A film, in (10-11) orientation, of Fe3AlGe (≈8-Å-thick layer with the outermost Al substituted by In, indices in the ordered crystal's lattice basis) was studied in PBEsol+DMFT, where its largest lasting moment of a d shell in the paramagnet equals 1.732 μB and its largest instantaneous moment of a d shell equals 2.290 μB.

Nb2W6Mo3 (C2/m, monoclinic) was studied in PET-OMAD-S (machine-learned potential) (remark: without LO-TO splitting), where its highest zone-center phonon equals 243 cm-1.

Within SevenNet-0 (machine-learned potential), Rb2Au6SnSi (R3m) (remark: doubtful: the cell is unstable against strain in DFT) is found to have a bulk modulus of 43 GPa.

Within PBEsol, LiLa2RuO6 (C2/m, monoclinic) (remark: not the ground state) is found to have a largest spin moment on one atom of 1.603 μB. As measured, LiLa2RuO6 (P21/c) has an ordered moment of 2.2 μB (for Ru, give or take 0.2, by neutron diffraction).

A neutral Ba vacancy in BaLa2FeS5 (I4/mcm) (36-atom cell, from the pure elements) was studied in HSE06 (remark: doubtful: it includes the strain energy of another functional's geometry), where its formation energy equals 6.0 eV.

Within HSEsol, the (100) surface of Zr2Pt2Ga (C2/c) (17.7 Å film) is found to have a computed band gap of 0.0 eV.

Neutral antisite copper on the palladium sublattice (site 5 of 5) in TaPd14Cu (P4/mmm, tetragonal) (pure-element reservoirs, 32-atom supercell) was studied in AM05 (remark: doubtful: it includes the strain energy of another functional's geometry), where its formation energy equals 0.1 eV.

Pb3SeTe2 (Pmmn, orthorhombic) was studied in r2SCAN, where its volume equals 33 Å³/atom.